B3LYP predicts that alpha-GeSe (using the r2SCAN-rVV10 relaxed structure) (remark: it relaxed far from the starting structure) has a calculated bandgap energy of 1.88 eV. In the lab, GeSe (Pnma) shows a band gap of 1.08 eV (indirect).
r²SCAN0 predicts that Cs2Hg3I8 (space group Cm, No. 8) has a calculated smallest direct gap of 3.66 eV.
DFT-PBEsol predicts that Sr (space group Fm-3m) has an elastic stiffness constant C33 of 15.5 GPa, an elastic stiffness constant C44 of 15.4 GPa and an elastic stiffness constant C66 of 15.4 GPa. As measured, it has a C44 of 9.9 GPa (from measured phonon spectra).
G0W0 and the Bethe-Salpeter equation, for the lowest exciton, which may be dark or indirect predicts that forsterite (Mg2SiO4) (space group Pnma, No. 62) (at the r2SCAN geometry) has a calculated optical gap of 7.68 eV. Measurements on it find a band gap of 8.7 eV (forsterite, 300 K, normal-incidence specular reflectance).
optB88-vdW gives Sn4As3 (space group R-3m) a formation enthalpy of -0.10 eV atom⁻¹.
r²SCAN0 predicts that Na3Li(SO4)2·6H2O (space group R3c, No. 161) has a formation enthalpy of -1.49 eV atom⁻¹.
CAM-B3LYP gives HoNiSb (space group F-43m, No. 216) (at the r2SCAN geometry) (remark: 4f levels left out) a calculated smallest direct gap of 3.59 eV.
optB86b-vdW predicts that VMoO5 (space group P4/n) (remark: in its own antiferromagnetic order) has a magnetic moment per atom of 0.00 μB/atom.
HSEsol gives Gd(NO3)(OH)2 (space group P21, No. 4) a cell parameter a of 6.289 Å, a b-axis lattice constant of 3.695 Å, a lattice constant c of 7.653 Å and a lattice parameter β of 96.33 deg.
revPBE gives pseudowollastonite-type SrSiO3 a calculated smallest direct gap of 4.77 eV.
RPA gives Rb2CO3 (space group P21/c, No. 14) (at the r2SCAN geometry) a formation enthalpy of -1.90 eV atom⁻¹. When it is measured, the formation enthalpy is -269.6 kcal/mol (298 K).
rev-vdW-DF2 predicts that gamma-Ni2SiO4 (remark: in its own antiferromagnetic order) has a magnetic moment per atom of 0.00 μB/atom.
BEEF-vdW predicts that Fe2(SeO3)3 (space group P63/m) has a cell parameter a of 8.139 Å and a lattice constant c of 7.548 Å. Experiment gives it a = 7.872, c = 7.326 Å (single crystal, single-crystal X-ray diffraction).
MS2 gives cubic ScN a formation enthalpy of -2.05 eV atom⁻¹. Experimentally, it has a formation enthalpy of -284.5 kJ/mol (single crystal, 298 K).
r²SCAN0 predicts that orthorhombic Bi2S3 has a cell volume per atom of 26.0 Å^3/atom. In experiments on Bi2S3 (Pnma), the volume is 25.11 Å³/atom (diffraction).
r²SCAN+D3 predicts that spinel ZnFe2O4 has a calculated smallest direct gap of 1.30 eV. In experiments on it, the smallest direct gap is 2.3 eV (spinel, optical).
HSEsol gives KB3O5 (space group P21/c) a calculated smallest direct gap of 6.97 eV.
vdW-DF-cx predicts that CoP3 (space group Im-3) has a cell parameter a of 7.672 Å. Experimentally, it has a = 7.707 Å (skutterudite, 298 K).
PBE+U gives ferberite (FeWO4) a cell parameter a of 4.817 Å, a b-axis lattice constant of 5.755 Å, a lattice constant c of 5.054 Å and a lattice parameter β of 90.25 deg. Experimentally, it has a = 4.742, b = 5.716, c = 4.971 Å (single crystal, 300 K, single-crystal XRD, on the paper's own axes).
PBE+D3 gives β-SiC a highest Γ-point phonon frequency including LO-TO splitting of 966 1/cm and a wavenumber of the LO mode at the zone centre of 966 1/cm. Measurements on it find a zone-centre LO phonon of 972.7 cm⁻¹ (3C, zero-pressure intercept of fit to pressure data, Raman scattering).
r²SCAN0 gives rock-salt ZrC a cell parameter a of 4.698 Å. As measured, it has a = 4.689 Å (NaCl type).
r²SCAN+U predicts that PdCrO2 delafossite (remark: in its own antiferromagnetic order) has a magnetic moment per atom of 0.00 μB/atom.
PBE0 predicts that orthorhombic K2SO4 (remark: without LO-TO splitting) has a highest Γ-point phonon frequency of 1194 1/cm. As measured, it has a highest zone-centre phonon of 1146 cm⁻¹ (powder, Raman).
optB86b-vdW predicts that chalcopyrite-type ZnSnP2 has an elastic stiffness constant C33 of 104 GPa, an elastic stiffness constant C44 of 51.4 GPa and an elastic stiffness constant C66 of 51.2 GPa.